Calculated properties

According to DFT-r2SCAN, Zr3BiN in Pm-3m, cubic has an atomic volume of 18.9 A^3/atom.
At the DFT-r2SCAN level, RbNi2S2 in I4/mmm, tetragonal shows an atomic volume of 19.1 A^3/atom.
At the DFT-HSE06 level, NaGaO2 in R-3m, rhombohedral shows an atomic volume of 10.2 A^3/atom. Experiment gives NaGaO2 (Pna21) a volume of 13.12 Å³/atom (diffraction).
According to DFT-r2SCAN, Hf2Ta3B6 in Cmmm has an atomic volume of 11.2 A^3/atom.
At the r2SCAN+rVV10 level, CsSb2S4 in P-1 shows an atomic volume of 28.1 A^3/atom.
According to DFT-r2SCAN, K2Nb5O9 in P4/mmm has an atomic volume of 12.9 A^3/atom.
At the r2SCAN+rVV10 level, PmCd2Sn in P4/mmm shows an atomic volume of 24.4 A^3/atom.
At the r2SCAN+rVV10 level, KNa2ErI6 in C2, monoclinic shows an atomic volume of 39.3 A^3/atom.